Calculated properties

Compound, Space group, Case, Theory, Volume per atom [Å³ per atom], lab value
LaMg6Al2, P4/mmm, -, revTPSS, 23.2, -
Pb3Zn2S2Se3, R3m, -, LC-ωPBE, 26.1, -
tetragonal CsAgCl2, -, -, MACE-MPA-0 (machine-learned potential), 33.6, CsAgCl2 (Cmcm): volume = 29.84 Å³/atom (diffraction)
cubic MgHfCu4, F-43m, -, SCAN, 13.8, -
orthorhombic In4PAsSb2, Pmm2, at 1.5 GPa, DFT-r2SCAN, 30.1, -
trigonal CsNaSeF6, P312, +2% biaxial strain in the (0001) plane, DFT-PBEsol, 20.6, -
tetragonal Sc2NbAlC, P4/mmm, -, MS1, 17.3, -
cubic AlB3N4, P-43m, -3% uniaxial strain along [111], GFN1-xTB (tight binding), 7.1, -
InGa3N4, Amm2, +2% biaxial strain in the (001) plane, DFT-r2SCAN, 12.7, -
hexagonal Mg4Pd2GaAl, P-6m2, -, SevenNet-l3i5 (machine-learned potential), 18.3, -
tetragonal ScAuAg, I4mm, -, SCAN, 18.0, -
rhombohedral SrNiGe2, R-3m, -, BEEF-vdW, 21.0, -
Sr4Ir4AlGaSi2, I4mm, -, DFT-HSE06, 23.5, -
cubic RbTaF6, Fm-3m, +2% uniaxial strain along [001], PET-OMat-S (machine-learned potential), 27.3, -
orthorhombic Ge2Si5C, Pmm2, -, DFT (LDA), 17.4, -
SrMg3SnN4, Cm, -, DFT-HSE06, 14.1, -